Computed values

hybrid DFT (HSE06) run on rock salt AmP(110) slab, d_slab = 8.0 Å finished: theoretical band gap Eg = 0.0 eV
TM run on Pt2GeSi2 [P21/m] finished: DOS near EF (about ±0.2 eV) = 0.311 states/eV per atom
OFR2 run on Nb₄NiAs [P4/mcc, No. 124], neutral antisite As on the Ni sublattice, 24-atom supercell finished: DOS near EF (about ±0.4 eV) = 0.805 states/eV per atom
optB88-vdW run on SrHfPd₂(110) slab [P4/mmm, No. 123], d_slab = 4.8 Å finished: DOS near EF (about ±0.2 eV) = 0.648 states/eV per atom
DFT (r2SCAN) run on ScInTe₂ [R3m, No. 160] finished: DOS near EF (about ±0.4 eV) = 0.220 states/eV per atom
mBEEF run on Mn₂As(110) slab [F-43m, No. 216], d_slab = 5.8 Å (remark: doubtful: the cells may be in different spin or electronic states, so their differences needn't come from the stated change) finished: DOS near EF (about ±0.2 eV) = 0.672 states/eV per atom, spin polarization P close to the Fermi level = 1.62 %, maximum local spin moment = 3.666 μ_B
r²SCAN+SOC run on ZrTiPt₂Si₂(010) slab [Pmc2₁, No. 26], d_slab = 7.4 Å finished: work function Φ = 3.9 eV
hybrid DFT (HSE06) run on AgHg₂AlS₄(100) slab [I-42m, No. 121], d_slab = 8.6 Å finished: γ_surf = 0.3 J m-2
DFT (r2SCAN) run on ordered ZnS₀.₁₂₅Se₀.₈₇₅ [P1, No. 1], neutral Zn vacancy (site 4 of 6), 32 atoms per supercell, pure elements as reference finished: defect formation energy = 3.7 eV
MS-B86bl run on ZrGa₂Al(100) slab [I-4m2, No. 119], d_slab = 5.8 Å finished: work function Φ = 3.9 eV
hybrid DFT (HSE06) run on ordered Zr₀.₅Ti₀.₅O₂(100) slab [P-42₁m, No. 113], d_slab = 7.1 Å finished: ionization potential (IP) = 8.6 eV
hybrid DFT (HSE06) run on Ga₄BAs₄Sb(11-20) slab [R3m, No. 160], d_slab = 7.9 Å finished: CBM depth below vacuum = 3.9 eV
MVS run on CdZn₂S₂Se(11-20) slab [R3m, No. 160], d_slab = 5.9 Å finished: ionization potential (IP) = 6.4 eV
hybrid DFT (HSE06) run on HgIn₂PbCl₄(010) slab [C2/m, No. 12], d_slab = 6.5 Å finished: CBM depth below vacuum = 3.2 eV
DFT (PBEsol) run on VMoNi₈ [P4/m, No. 83] finished: volume per atom = 11 A^3/atom
DFT (LDA) run on Co₂Pt₂Ni₅ [C2/m, No. 12] finished: DOS near EF (about ±0.4 eV) = 1.393 states/eV per atom, spin polarization P close to the Fermi level = -56.97 %, maximum local spin moment = 1.723 μ_B
DFT (PBEsol) run on ordered Sn₀.₂₅Ge₀.₇₅(11-20) slab [R3m, No. 160], d_slab = 8.3 Å, hydrogen termination finished: ionization potential (IP) = 4.5 eV
hybrid DFT (HSE06) run on ScGa₂AlN₄ [Cmmm, No. 65], Fe dopant on a Ga site, 1 in every 8 substituted (remark: doubtful: it includes the strain energy of another functional's geometry) finished: substitution energy = 0.2 eV
hybrid DFT (HSE06) run on In₂GaTe₂Se [I4mm, No. 107], neutral antisite Se on the Ga sublattice, 30 atoms per supercell, pure elements as reference (remark: doubtful: it includes the strain energy of another functional's geometry) finished: defect formation energy = 0.9 eV
DFT (r2SCAN) run on La₇RuPt₄ [Cm, No. 8] finished: a-axis lattice constant = 13.88 Å, length of lattice vector b = 4.143 Å, lattice parameter c = 12.62 Å
DFT (PBEsol) run on Pd₂NiSn₄ [R-3m, No. 166] finished: DOS near EF (about ±0.2 eV) = 0.371 states/eV per atom, G_Hill = 37.25 GPa, Young's modulus (Voigt–Reuss–Hill average) = 100.3 GPa, second-order elastic constant C11 = 147.8 GPa, second-order elastic constant C12 = 98.22 GPa, second-order elastic constant C13 = 78.11 GPa
DFT (r2SCAN) run on FrAt(110) slab [Pm-3m, No. 221], d_slab = 6.6 Å finished: γ_surf = 0.1 J m-2
DD-RSH-CAM run on InGaS₃ [P6₁, No. 169], Ir dopant on an In site, 1 in every 6 substituted finished: theoretical max. energy gap near EF = 1.594 eV, theoretical E_gap (HOMO-LUMO) = 1.594 eV [expt.: undoped InGaS3 (P61): band gap = 2.73 eV (imaging spectroscopic ellipsometry)]
HSE06+D3(BJ) run on Ca3Cu2O4Br2 [I4/mmm] (remark: doubtful: it includes the strain energy of another functional's geometry) finished: formation enthalpy = -2.0 eV per atom